Task: estimate the AM05 result for ordered PbS₀.₄Se₀.₆ [#139] ((001) plane strained biaxially by +3%).
Answer: mean atomic volume 29 Å³/atom

Q: What does r2SCAN-L give for Zn2PtAg [P4/mmm]?
A: The calculated E_gap is 0.0 eV.

Q: What does r2SCAN+SOC give for SrMgCo₂Si₂ [#164]?
A: The DOS near EF (about ±0.2 eV) is 0.391 states/eV per atom, the max. atomic spin moment ms is 0.639 Bohr magnetons and the magnitude of the largest atomic orbital magnetic moment is 0.022 Bohr magnetons.

Q: What does DFT (r2SCAN) give for La₄Pt₃O₈ [#139]?
A: The formation energy per atom is -2.4 eV per atom.

Q: What does hybrid DFT (HSE06) give for B8 aluminum monophosphide (remark: without LO-TO splitting)?
A: The highest Γ-point phonon frequency is 463 cm-1.

Q: What does PET-OMAD-S (machine-learned potential) give for HfVTa₄Nb₄ [#2]?
A: The formation energy per atom is 0.0 eV per atom.

Task: estimate the hybrid DFT (HSE06) result for ZrReSi [#189] (remark: doubtful: it includes the strain energy of another functional's geometry).
Answer: formation energy per atom -0.9 eV per atom

Q: What does DFT (r2SCAN) give for MnZn₂CoSe₄ [#111] (remark: without LO-TO splitting)?
A: The highest Γ-point phonon frequency is 255 cm-1.

Q: What does PET-OMat-S (machine-learned potential) give for SrCaIr2Fe2Sn4 [C222] (remark: not the ground state)?
A: The formation energy per atom is -0.2 eV per atom.

Task: estimate the HSE06+D3(BJ) result for ordered Hf₀.₅Zr₀.₅SnSe₄ [#2].
Answer: mean atomic volume 24 Å³/atom

Task: estimate the N12-SX result for Ca₂MgNP [#123].
Answer: calculated E_gap 0.3 eV

Experiment gives unstrained YN (Fm-3m) a smallest direct gap of 1.45 eV (powder, optical absorption edge).
Task: estimate the hybrid DFT (HSE06) result for rock-salt yttrium(III) nitride (uniaxially strained by +1.5% along [001]).
Answer: calculated Eg (direct) 1.532 eV, E_strain 2.846 meV atom⁻¹ and uniaxial stress (tension positive) 4.069 GPa

Q: What does PET-OMat-S (machine-learned potential) give for CdHfN₂ [#166] ((0001) plane strained biaxially by -0.8%)?
A: The mean atomic volume is 13 Å³/atom.

Q: What does SCAN give for Ta₂GeB [#194]?
A: The formation energy per atom is -0.5 eV per atom.

Q: What does MS2 give for PdAg [#187]?
A: The mean atomic volume is 16 Å³/atom.

Task: estimate the HISS result for Ba2Sn3O8 [C2/m].
Answer: electron band mass 0.38 m_0

In experiments on Ti (P63/mmc), the volume is 17.64 Å³/atom (diffraction).
Task: estimate the EAM (force field) result for α-titanium [#194].
Answer: mean atomic volume 18 Å³/atom

Task: estimate the DFT-LDA result for V₂Te [#129] (remark: doubtful: it includes the strain energy of another functional's geometry).
Answer: formation energy per atom -0.2 eV per atom

Q: What does DFT-LDA give for NbTa₂Mo₃ [#38] (same cell size and shape as NbW₂Mo₃)?
A: The calculated E_gap is 0.0 eV.

Q: What does PET-OMAD-S (machine-learned potential) give for TiSnS2Se2 [Imm2]?
A: The GH is 19.68 GPa, the VRH Young's modulus is 50.06 GPa, the Hill-averaged Poisson ratio is 0.272, the vL (polycrystal) is 3.635 km/s, the shear sound speed (polycrystalline) is 2.034 km/s and the Debye characteristic temperature from elastic data is 238.4 K.

Task: estimate the hybrid DFT (HSE06) result for GaPSSe₃ [#1] (same cell size and shape as GaAsSSe₃).
Answer: calculated E_gap 2.8 eV

Task: estimate the DFT (PBEsol) result for ordered Hf₀.₇₅Ti₀.₂₅Sn₂ [#89].
Answer: DOS near EF (about ±0.4 eV) 0.710 states/eV per atom and frequency of the highest optical mode at Γ in the computed cell 245.2 cm-1

Q: What does vdW-DF-C09 give for BaMgAsF [#129]?
A: The calculated E_gap is 1.7 eV.

Task: estimate the hybrid DFT (HSE06) result for AuAsO4 [C2/c] (on the lattice of AuPO4).
Answer: calculated E_gap 3.7 eV